## C54 titanium digermanide (Fddd), uniaxial ε_[010] = +3%, ε⊥ = 0
DFT-r2SCAN results
theoretical energy band gap: 0.00 eV
measured: unstrained TiGe2 (Fddd): band gap 0 eV (metallic, no gap)

## SnPbSeTe (P4mm), uniaxially strained by -1.5% along [001]
optPBE-vdW results
theoretical energy band gap: 0.00 eV

## Rb3CoH6 (Fm-3m)
DFT-HSE06 results
theoretical energy band gap: 4.46 eV

## Zr2SnS6 (P-3m1)
HSE06+D3 results
theoretical energy band gap: 1.87 eV

## PbTiScN (P-3m1), ordered P-3m1 structure with 17% unlike-atom pairs
DFT-HSE06 results
theoretical energy band gap: 0.00 eV

## cubic zinc sulfide
HISS results
theoretical energy band gap: 3.93 eV
measured: band gap 3.6 eV (sphalerite)

## AlCd2AgTe4 (I-42m)
TPSSh results
theoretical energy band gap: 1.64 eV

## AlNiCoSi2 (Pm)
DFT-PBEsol results
theoretical energy band gap: 0.00 eV

## ordered Mg0.5Cd0.5S (P3m1), -1% biaxial strain parallel to (10-10)
DFT-HSE06 results
theoretical energy band gap: 3.02 eV

## Hf3Nb2C4 (C2/m)
DFT-r2SCAN results
theoretical energy band gap: 0.00 eV

## Mn2BaAs2O (P4/mmm), magnetic ordering: UUD
DFT-HSE06 results
theoretical energy band gap: 0.00 eV

## Ir10TiTa (Pmmm), (001) plane strained biaxially by +2%, remaining dimensions unchanged
DFT-PBEsol results
theoretical energy band gap: 0.00 eV

## InCu2BS4 (I-4)
DFT-HSE06 results
theoretical energy band gap: 2.48 eV

## FeLaSi3 (I4mm), uniaxial ε_[110] = -4.5%, ε⊥ = 0
DFT-HSE06 results
theoretical energy band gap: 0.00 eV

## Zn2CdMg2O5 (I-4m2)
DFT-HSE06 results
theoretical energy band gap: 2.72 eV

## RuAl2 (I4/mmm), -1% uniaxial strain along [110]
WC results
theoretical energy band gap: 0.00 eV
measured: unstrained RuAl2 (Fddd): band gap 0.3 eV (polycrystal, 95% dense, Arrhenius fit of resistivity above 500 K)